crystal, symmetry, case, theory, result, measured
La3Sn, "Pm-3m, no. 221", -, GGA-PBEsol, elastic constant C44 34.49 GPa; Poisson's ratio (Hill average) 0.268; longitudinal speed of sound in a polycrystal 3.394 km/s; transverse speed of sound in a polycrystal 1.911 km/s; elastic Debye temperature 203.2 K, -
Ge2PBr, -, "nanosheet, +2.4% uniaxial strain along the shortest lattice vector", GGA-PBE, transverse strain in the plane -0.754 %, -
ordered HfS0.5Se1.5, "P3m1, no. 156", biaxially strained by -2% in the (0001) plane, r²SCAN+rVV10, volume 23.7 Å³ per atom, -
ordered NaCl0.2Br0.8, "I4/mmm, no. 139", -, PBEsol+D3, hole mass (harmonic mean over directions) 1.099 m_e, -
Fe6CoNi5, P4/mmm, +3% biaxial strain in the (001) plane, MACE-MPA-0 (machine-learned potential), "energy relative to the unstrained cell 11.72 meV/atom; mean in-plane stress, positive in tension 4.761 GPa", -
tetragonal WO3, "P4/nmm, no. 129", -, LDA, volume 13.7 Å³ per atom, volume = 13.83 Å³/atom (diffraction)
GeSi2N4, "P21/m, no. 11", biaxially strained by +1% in the (010) plane, GGA-PBEsol, longest distance from Si to its first shell of neighbours 1.758 Å, -
WTi4C5, "R-3m, no. 166", +1.2% [0001] uniaxial strain, GGA-PBE, volume 10.3 Å³ per atom, -